Simulation summary

| Compound | Symmetry | Case | Theory | Remark | Result | experimental value |
|---|---|---|---|---|---|---|
| cubic cerium hexaboride | Pm3̄m | - | DFT (LDA) | - | total magnetic moment per atom 0.1 μ_B/atom | - |
| AgCd2GaS4 | Pmn21 | on the r2SCAN structure | GLLB-SC | - | calculated band gap 2.4 eV | band gap 2.15 eV (300 K) |
| SiS2-type beryllium dibromide | - | - | SCAN | - | V/N 28 Å3/atom | volume 26.77 Å³/atom (diffraction) |
| Ca4GdO(BO3)3 | Cm | - | vdW-DF3-opt2 | - | calculated lowest direct bandgap 3.38 eV | - |
| orthorhombic disodium metasilicate | Cmc2₁ | - | B3LYP | - | ΔH_f -2.6 eV atom⁻¹ | formation enthalpy -1561.4 kJ/mol (single crystal, 298.15 K, solution calorimetry) |
| iodargyrite (silver monoiodide) | - | - | r²SCANh | - | calculated lowest direct bandgap 2.51 eV | band gap 2.8 eV (wurtzite, 300 K) |
| monoclinic FeTe₂O₅Br | P2₁/c | - | DFT-PBE | - | V/N 18 Å3/atom | volume 16.67 Å³/atom (291 K, diffraction) |
| vanadium aluminium carbide MAX phase | - | - | r²SCAN+rVV10 | - | lattice parameter a 2.880 Å; lattice parameter c 13.097 Å | a = 2.918 Å (powder, X-ray diffraction) |
| orthorhombic Tb₄GaSbS₉ | Aea2 | - | DFT-r2SCAN | - | V/N 22 Å3/atom | volume 21.94 Å³/atom (293 K, diffraction) |
| wurtzite-stannite Cu2CdGeS4 | Pmn21 | - | MS2 | - | lattice parameter a 7.691 Å; lattice parameter b 6.526 Å; lattice parameter c 6.288 Å | a = 7.692, b = 6.555, c = 6.299 Å (diffraction, on the paper's own axes) |
| α-gallium(III) fluoride | - | - | HSE06+D3 | - | V/N 12 Å3/atom | volume 11.77 Å³/atom (293 K, diffraction) |
| beta-Ag2Te | P21/c | - | r²SCAN+rVV10 | - | ΔH_f -0.1 eV atom⁻¹ | formation enthalpy -37.3 kJ/mol |
| Ce15B8N25 | R-3c | - | DFT (LDA) | - | spin moment of cerium 0.00 μB | - |
| orthoferrite SmFeO3 | Pnma | - | LAK | - | V/N 12 Å3/atom | volume 11.63 Å³/atom (diffraction) |
| monoclinic KYbSiS₄ | P2₁ | - | BLYP | - | ΔH_f -1.3 eV atom⁻¹ | - |
| rock-salt KBr | Fm-3m | - | HSEsol | without LO-TO splitting | highest optical phonon frequency at Γ 114 cm⁻¹ | KBr (Fm-3m): highest zone-centre phonon 115 cm⁻¹ (film, far-infrared transmission) |
| monoclinic indium orthoniobate | P2/c | - | r²SCAN+D4 | - | lattice parameter a 4.850 Å; lattice parameter b 5.780 Å; lattice parameter c 5.143 Å; unit-cell angle β 91.01 degrees | a = 4.843, b = 5.771, c = 5.149 Å (powder X-ray diffraction at ambient conditions, on the paper's own axes) |
| orthorhombic rhodium monogermanide | - | - | PBE+D3 | - | ΔH_f -0.6 eV atom⁻¹ | formation enthalpy -110 kJ/mol (by direct synthesis calorimetry) |
| zircon-type thulium(III) phosphate | - | - | revPBE+D3 | - | ΔH_f -3.0 eV atom⁻¹ | formation enthalpy -1965 kJ/mol (powder, 298.15 K, oxide-melt solution calorimetry) |
| chalcopyrite silver thioaluminate | I4̄2d | - | DFT-r2SCAN | - | V/N 21 Å3/atom | volume 20.80 Å³/atom (diffraction) |
| cubic dimagnesium plumbide | Fm3̄m | - | r²SCAN+rVV10, corrected for spin-orbit coupling | - | ΔH_f -0.2 eV atom⁻¹ | formation enthalpy -52.7 kJ/mol, or -0.182 eV/atom (fluorite, 298 K) |
| brucite (MDH) | - | - | B3LYP | of the electrons alone, at long wavelengths | index of refraction (n) 1.53; birefringence δ 0.0131 | refractive index 1.58 (brucite, at 589 nm), size of the birefringence 0.021 (brucite) |
| mullite-type BiMn₂O₅ | - | - | vdW-DF2 | - | V/N 12 Å3/atom | volume 11.59 Å³/atom (diffraction) |
| cubic barium yttrium tantalate | Fm3̄m | - | DFT-PBEsol | - | ΔH_f -3.3 eV atom⁻¹ | - |